Task: estimate the DFT-PBEsol result for AgCo4Nb3 (P3m1).
Answer: D_calc 9.244 g cm⁻³, average nearest-neighbour interatomic distance 2.534 Å, lattice constant a 2.715 Å, cell parameter along the c axis 17.51 Å and average Nb-site bond length (12 nearest neighbors) 2.788 Å

Task: estimate the DFT-PBEsol result for a free-standing 2D crystal of aluminium monoselenide (remark: without LO-TO splitting).
Answer: highest phonon wavenumber at q = 0 (without LO–TO splitting) 457 cm⁻¹

Task: estimate the DFT-PBEsol result for GaIr (Pnma).
Answer: power reflection coefficient at 589 nm 55.20 %, real refractive index (589 nm) 3.414, extinction coefficient κ (λ = 589 nm) 3.316, real refractive index (193 nm) 2.353 and extinction coefficient κ (λ = 193 nm) 2.341

Task: estimate the vdW-DF result for Os2TaMg (P4/mmm).
Answer: mean density of states in a window of roughly ±0.2 eV centred on EF 0.695 states/eV per atom and average electron speed at the Fermi level 4.196 10⁵ m/s

Q: What does PBEsol+D3(BJ) give for LaSO (Cmce) (-2.4% biaxial strain in the (010) plane)?
A: The volume per atom is 18.0 A^3/atom.
Measurements on unstrained LaSO (Cmce) find a volume of 19.43 Å³/atom (diffraction).

Q: What does r2SCAN+D3(BJ) give for carbon bisulfide (P4_2/mnm) (remark: doubtful)?
A: The directionally averaged hole effective mass (harmonic mean) is 0.983 m_e.

Q: What does AM05 give for Mn3LiC (Pm-3m)?
A: The mean density of states in a window of roughly ±0.2 eV centred on EF is 0.774 states/eV per atom, the spin polarization near EF is 3.53 % and the largest local magnetic moment (spin contribution) is 1.790 μB.

Task: estimate the DFT-r2SCAN result for Rb2NaTa3O9 (P-3m1) (remark: doubtful).
Answer: directionally averaged hole effective mass (harmonic mean) 1.518 m_e